First-principles data

orthorhombic Zn6Hg2S6TeSe (space group Imm2), -1.6% biaxial strain in the (001) plane; HSE06; calculated band gap: 1.59 eV
Cu (space group Fm-3m); PBEsol; density of states within about 0.2 eV of the Fermi level: 0.299 states/eV per atom; mean Fermi velocity: 10.91 10⁵ m/s
V3Co4Ge2Si2 (space group Immm); r²SCAN+rVV10; volume: 12.2 Å³/atom
orthorhombic La2Lu2SiGeO (space group Cmmm); HISS; calculated band gap: 0.00 eV
Ba2CoAl (space group R3m); PBEsol; bulk modulus: 17 GPa
orthorhombic PbCd2STe2 (space group Imm2); r²SCAN; mean electron mass: 0.40 m_e
post-perovskite MgGeO3 (space group Cmcm); HSE06; calculated band gap: 4.81 eV; vs experiment: MgGeO3 (Pbca): optical gap 5.68 eV (polycrystal, 295 K, diffuse reflectance)
monoclinic silver calcium tin oxide (Ag2CaSnO4) (space group P2/m); HSE06; calculated smallest direct gap: 1.560 eV
tetragonal intermetallic Ti8Pb (space group I4/mmm); PBEsol (remark: doubtful: the average over energy may be far from the value at the Fermi level itself, and can even change the other way); density of states within about 0.2 eV of the Fermi level: 1.278 states/eV per atom
monoclinic intermetallic V2FeCo3 (space group C2), +4.5% biaxial strain in the (001) plane, other dimensions held; PBEsol; net moment: 0.62 μB/atom
rhombohedral intermetallic Sc4RuNi2Zn (space group R-3m); HSEsol; volume: 16.1 Å³/atom
monoclinic GaAl4BP6 (space group Cm), +3% uniaxial strain along [010]; evGW0@r²SCAN; calculated smallest direct gap: 1.947 eV
L12 Pt3Al, -1% biaxial strain in the (111) plane; optB88-vdW; volume: 15.0 Å³/atom
tetragonal intermetallic Sn2PbBi2 (space group I4/mmm), on the lattice of Sn2HgBi2; PBEsol; calculated band gap: 0.00 eV
rhombohedral intermetallic NiCu6 (space group R-3); HISS; volume: 11.6 Å³/atom
monoclinic In3Te2S2 (space group C2/m); MACE-MPA-0 (machine-learned potential); volume: 27.7 Å³/atom